First-principles data

r2SCAN meta-GGA run on Cu2InGaS4 (space group I-42m), Hg substituting for Cu, 1 in 8 finished: length of lattice vector a = 5.516 Å, unit cell dimension c = 10.81 Å, mean distance between the dopant and its 4 nearest neighbours = 2.552 Å, relative change in volume per atom = 3.669 %
PBEsol+D4 run on gallium (Ga), (010) film, thickness of about 12 Å, with substitution of the outermost Ga by In (remark: doubtful) finished: density of states within about 0.2 eV of the Fermi energy = 0.388 states/eV per atom
r2SCAN meta-GGA run on Sn6GeSi5 (space group Pm) finished: density of states within about 0.4 eV of the Fermi energy = 0.054 states/eV per atom
r2SCAN meta-GGA run on InMgBr3 (space group Pnma), (001) slab, 7.6-Å-thick slab finished: E_vac − E_VBM = 6.35 eV
mTASK run on AcOH (space group R-3m), neutral Ac self-interstitial, supercell of 24 atoms finished: cell spin magnetic moment = 1 μ_B, highest spin moment of any atom = 0.286 μ_B
r2SCAN meta-GGA run on Mo2W3NbC3 (space group P3m1), neutral vacant W site (site 3 of 3), supercell of 36 atoms finished: average outward relaxation of the first-neighbor shell around the defect = -0.062 Å, largest host-atom relaxation distance = 0.072 Å
HSE06 hybrid DFT run on Ir2EuSi2 (space group I4/mmm), (100) slab, 8.1-Å-thick slab (remark: doubtful: it includes the strain energy of another functional's geometry) finished: γ_surf = 1.90 J/m^2
r2SCAN meta-GGA run on AlIrTa (space group P-62m), (10-10) slab, 12.8-Å-thick slab finished: γ_surf = 2.73 J/m^2
DFT-LDA run on MoIr (space group P4/mmm), (110) surface, 7.7 Å film finished: density of states within about 0.2 eV of the Fermi energy = 1.058 states/eV per atom
AM05 run on monoclinic hafnium molybdate (space group C2/c), W-for-Mo substitution, 1 out of 8 (remark: doubtful: it includes the strain energy of another functional's geometry) finished: ΔE_sub = -0.63 eV
r2SCAN+D3(BJ)-ATM run on WTaS3Se (space group Cm), Sb-for-Ta substitution, 25% Sb substitution (remark: doubtful: the average over energy may be far from the value at the Fermi level itself, and can even change the other way) finished: density of states within about 0.4 eV of the Fermi energy = 0.249 states/eV per atom
SCAN+rVV10 run on Al3PtIrMo3 (space group R3) finished: density of states within about 0.4 eV of the Fermi energy = 0.773 states/eV per atom
BLYP run on BiAuCa (space group R-3m), neutral vacant Bi site, 24-atom supercell, elemental reference states (remark: doubtful: it includes the strain energy of another functional's geometry) finished: defect formation enthalpy ΔHf = 0.76 eV
DFT-LDA run on CoFeTaTi (space group F-43m), (110) slab, 8.4-Å-thick slab finished: net magnetic moment μ = 0.00 Bohr magnetons per atom
DFT (PBEsol) run on zircon-type hafnium silicate finished: average volume per atom = 10.7 Å3/atom; vs experiment: volume = 10.73 Å³/atom (diffraction)
HSE06 hybrid DFT run on AuWTa (space group P4/nmm), (100) slab, 8.2-Å-thick slab finished: computed VBM–CBM gap = 0.00 eV